Simulation summary

formula, symmetry, case, functional, remark, result, experiment
A15 Ta3Au, Pm-3n, -, WC, -, density of states N(E) averaged over approximately EF ± 0.2 eV 1.391 states/eV per atom, -
2H-gallium(III) phosphide, -, -, vdW-DF-C09, -, calculated bandgap 1.27 eV, "GaP (P63mc): band gap 2.19 eV (nanostructure, film, 10 K, photoluminescence excitation)"
Pb8Se7Te, C2/m, -, r²SCAN, -, atomic volume 30.1 A^3/atom, -
AlAs2In4P3, "R3m, No. 160", -, MACE-MPA-0 (machine-learned potential), -, atomic volume 26.5 A^3/atom, -
mercury(II) chloride, -, sheet, PBEsol, -, average nearest-neighbor distance 2.512 Å; thickness t measured between outermost atomic centres 3.080 Å; unit-cell parameter a 3.971 Å; average Cl-site bond length (2 nearest neighbors) 2.512 Å, -
WTiSSe3, P3m1, -, MS2, -, density of states N(E) averaged over approximately EF ± 0.2 eV 0.142 states/eV per atom, -
AsClHg2, "R3m, No. 160", -, LDA, -, atomic volume 28.5 A^3/atom, -
HfGeO4, P-4m2, on the lattice of HfTiO4, PBEsol, -, frequency of the lowest Γ-point optical mode (negative values denote imaginary frequencies) -137.0 cm^-1, -
Ba2CdGeO5, "Pmm2, No. 25", -, WC, -, density of states N(E) averaged over approximately EF ± 0.2 eV 0.151 states/eV per atom, -
sodium antimonate, "P4/mbm, No. 127", -, PBE, -, enthalpy of formation -1.50 eV per atom, -
Ge2InNbO6, "Amm2, No. 38", -, AM05, -, electron effective mass m* 0.81 m₀, -
CrTe2, -, sheet, PBE, not the ground state, WF 5.08 eV, -